Calculated properties

## TeSO6 (#148), at 3 GPa
DFT-PBEsol results
unit-cell parameter a: 4.613 Å
c: 12.22 Å
crystal density: 5.655 g/cm^3
avg. NN distance rNN: 1.697 Å
shortest S nearest-neighbour distance: 1.661 Å
maximum distance from S to its first-shell neighbors: 1.661 Å

## In2GaAlN4 (P3m1), P3m1 order with 40% unlike pairs
DFT-PBE results
unit-cell parameter a: 3.367 Å
c: 11.06 Å
crystal density: 5.846 g/cm^3
avg. NN distance rNN: 1.992 Å

## Cu2NiSn (#38), uniaxial strain ∥ [010]: +2.4%
DFT-PBEsol results
unit-cell parameter a: 4.223 Å
lattice parameter b: 5.563 Å
c: 9.118 Å
crystal density: 9.441 g/cm^3
avg. NN distance rNN: 2.561 Å
shortest Cu nearest-neighbour distance: 2.505 Å

## SrPbZr2O6 (Pmm2)
DFT-PBEsol results
unit-cell parameter a: 4.113 Å
lattice parameter b: 8.260 Å
c: 4.215 Å
crystal density: 6.648 g/cm^3
avg. NN distance rNN: 2.145 Å
shortest O nearest-neighbour distance: 1.992 Å

## PbTi2SnO6 (#99)
DFT-r2SCAN results
unit-cell parameter a: 5.414 Å
c: 4.537 Å
crystal density: 6.464 g/cm^3
avg. NN distance rNN: 1.970 Å
shortest Ti nearest-neighbour distance: 1.734 Å
maximum distance from Ti to its first-shell neighbors: 1.734 Å

## Bi2RuFeO6 (R3), +3% uniaxial strain along [0001]
DFT-PBE results
unit-cell parameter a: 5.626 Å
c: 14.25 Å
crystal density: 8.556 g/cm^3
avg. NN distance rNN: 2.082 Å
shortest Fe nearest-neighbour distance: 1.974 Å
maximum distance from Fe to its first-shell neighbors: 2.213 Å

## Ag5CuSn2 (Immm)
DFT-PBE results
unit-cell parameter a: 3.613 Å
lattice parameter b: 4.327 Å
c: 20.54 Å
crystal density: 8.693 g/cm^3
avg. NN distance rNN: 2.818 Å
shortest Sn nearest-neighbour distance: 3.002 Å

## Co6ZrSiGe5 (P6mm), -3% biaxial strain in the (0001) plane
DFT-PBEsol results
unit-cell parameter a: 4.815 Å
c: 7.798 Å
crystal density: 8.867 g/cm^3
avg. NN distance rNN: 2.423 Å
shortest Ge nearest-neighbour distance: 2.386 Å
maximum distance from Ge to its first-shell neighbors: 2.679 Å

## ordered Ba0.5Ca0.5TiO3 (#123)
DFT-PBEsol results
unit-cell parameter a: 3.908 Å
c: 7.797 Å
crystal density: 5.148 g/cm^3
avg. NN distance rNN: 2.094 Å

## ordered Sn0.4375Ge0.125Si0.4375 (#156), at 1 GPa
DFT-r2SCAN results
unit-cell parameter a: 4.168 Å
c: 27.71 Å
crystal density: 4.671 g/cm^3
avg. NN distance rNN: 2.517 Å
shortest Si nearest-neighbour distance: 2.335 Å
maximum distance from Si to its first-shell neighbors: 2.614 Å

## double perovskite Ba2NaOsO6
DFT-PBE results
unit-cell parameter a: 8.365 Å
crystal density: 6.626 g/cm^3
avg. NN distance rNN: 2.154 Å
observed: a = 8.256 Å (10 K, time-of-flight neutron powder diffraction)

## Nd5Ni6In11 (#65)
DFT-PBE results
unit-cell parameter a: 14.67 Å
lattice parameter b: 14.70 Å
c: 4.420 Å

## CoNiCu (#156)
DFT-PBEsol results
unit-cell parameter a: 2.462 Å
c: 6.098 Å
crystal density: 9.396 g/cm^3
avg. NN distance rNN: 2.434 Å

## BaCo2As2 (#139), (001)-plane biaxial strain: +1.5%
DFT-PBEsol results
unit-cell parameter a: 3.878 Å
c: 12.52 Å
crystal density: 7.145 g/cm^3
avg. NN distance rNN: 2.505 Å
shortest Co nearest-neighbour distance: 2.298 Å
maximum distance from Co to its first-shell neighbors: 2.298 Å
observed: unstrained BaCo2As2 (ThCr2Si2-type body-centred tetragonal, I4/mmm): a = 3.957, c = 12.67 Å (diffraction)

## ordered Zr0.5Hf0.5O2 (#115), (001)-plane biaxial strain: -1%
DFT-PBEsol results
unit-cell parameter a: 3.533 Å
c: 5.177 Å
crystal density: 8.572 g/cm^3
avg. NN distance rNN: 2.057 Å
shortest O nearest-neighbour distance: 2.052 Å
maximum distance from O to its first-shell neighbors: 2.063 Å

## SiGe (Pmma)
DFT-PBEsol results
unit-cell parameter a: 3.926 Å
lattice parameter b: 3.935 Å
c: 5.552 Å
crystal density: 3.900 g/cm^3
avg. NN distance rNN: 2.388 Å
minimum distance from Si to any other atom: 2.369 Å

## Ta2WFeB3 (#63)
DFT-PBE results
unit-cell parameter a: 3.229 Å
lattice parameter b: 8.591 Å
c: 11.02 Å

## ZrReS3Te (P3m1)
PBE+D3(BJ) results
unit-cell parameter a: 3.398 Å
c: 12.49 Å
crystal density: 6.664 g/cm^3
avg. NN distance rNN: 2.531 Å

## B2 WMo (Pm-3m)
DFT-PBEsol results
unit-cell parameter a: 3.141 Å
crystal density: 15.00 g/cm^3
avg. NN distance rNN: 2.720 Å

## FePtPdNi (Pmmm)
DFT-PBEsol results
unit-cell parameter a: 3.634 Å
lattice parameter b: 3.793 Å
c: 3.807 Å
crystal density: 13.16 g/cm^3
avg. NN distance rNN: 2.626 Å

## Ag2HfMoF12 (#65), at 1.5 GPa
rev-vdW-DF2 results
unit-cell parameter a: 7.169 Å
avg. NN distance rNN: 1.968 Å
shortest Ag nearest-neighbour distance: 2.253 Å
maximum distance from Ag to its first-shell neighbors: 2.253 Å

## LuNi2B2C (#139), at 2 GPa
DFT-PBE results
unit-cell parameter a: 3.459 Å
c: 10.52 Å
crystal density: 8.601 g/cm^3
avg. NN distance rNN: 1.843 Å
shortest C nearest-neighbour distance: 1.489 Å
maximum distance from C to its first-shell neighbors: 1.489 Å
observed: LuNi2B2C (I4/mmm) at ambient pressure: a = 3.462 Å (298 K)

## Bi7Sb (#160), uniaxial strain ∥ [0001]: -2%
DFT-PBE results
unit-cell parameter a: 9.155 Å
c: 11.90 Å
crystal density: 9.138 g/cm^3
avg. NN distance rNN: 3.069 Å
shortest Bi nearest-neighbour distance: 3.033 Å
maximum distance from Bi to its first-shell neighbors: 3.105 Å

## MoReS3Se (#156), (0001)-plane biaxial strain: -2%
PBE+D3(BJ) results
unit-cell parameter a: 3.072 Å
c: 12.55 Å
crystal density: 7.405 g/cm^3
avg. NN distance rNN: 2.412 Å
shortest Mo nearest-neighbour distance: 2.385 Å
maximum distance from Mo to its first-shell neighbors: 2.386 Å

## CuGaO2 (#160)
DFT-PBEsol results
unit-cell parameter a: 3.245 Å
c: 15.59 Å
crystal density: 5.791 g/cm^3
avg. NN distance rNN: 1.899 Å
shortest Ga nearest-neighbour distance: 1.845 Å
maximum distance from Ga to its first-shell neighbors: 1.957 Å
observed: CuGaO2 (R-3m): density 6.034 g/cm³ (X-ray)

## NbFeP (#62)
DFT-PBE results
unit-cell parameter a: 6.155 Å
lattice parameter b: 3.598 Å
c: 6.966 Å

## Al2CS (#160), uniaxial strain ∥ [1-100]: +1%
DFT-PBE results
unit-cell parameter a: 3.484 Å
c: 18.20 Å
crystal density: 2.570 g/cm^3
avg. NN distance rNN: 2.048 Å
shortest S nearest-neighbour distance: 2.326 Å
maximum distance from S to its first-shell neighbors: 2.610 Å

## MoP (P-6m2), -2.4% biaxial strain in the (0001) plane
DFT-PBE results
unit-cell parameter a: 3.163 Å
c: 3.246 Å
crystal density: 7.493 g/cm^3
avg. NN distance rNN: 2.443 Å
shortest P nearest-neighbour distance: 2.443 Å
maximum distance from P to its first-shell neighbors: 2.443 Å
observed: unstrained MoP (WC type, P-6m2): a = 3.23, c = 3.2 Å; unstrained MoP (hexagonal, P-6m2): density 7.34 g/cm³ (298 K)

## LiMnAs2O7 (C2)
PBE+U results
unit-cell parameter a: 7.084 Å
lattice parameter b: 8.294 Å
c: 4.862 Å
interaxial angle β in the conventional cell: 108.2 degrees

## YInN2 (#129), uniaxial strain ∥ [110]: +1.6%
DFT-PBE results
unit-cell parameter a: 3.466 Å
c: 9.374 Å
crystal density: 6.837 g/cm^3
avg. NN distance rNN: 2.296 Å
shortest In nearest-neighbour distance: 2.236 Å
maximum distance from In to its first-shell neighbors: 2.474 Å

## PbPd2O3 (#65), at 4 GPa
DFT-r2SCAN results
unit-cell parameter a: 4.057 Å
lattice parameter b: 12.31 Å
c: 3.381 Å
crystal density: 9.206 g/cm^3
avg. NN distance rNN: 2.123 Å
shortest Pb nearest-neighbour distance: 2.641 Å

## Ge5Si2C (P3m1), +3% uniaxial strain along [11-20]
DFT-PBEsol results
unit-cell parameter a: 3.785 Å
c: 12.48 Å
crystal density: 4.538 g/cm^3
avg. NN distance rNN: 2.258 Å
shortest C nearest-neighbour distance: 2.015 Å
maximum distance from C to its first-shell neighbors: 2.303 Å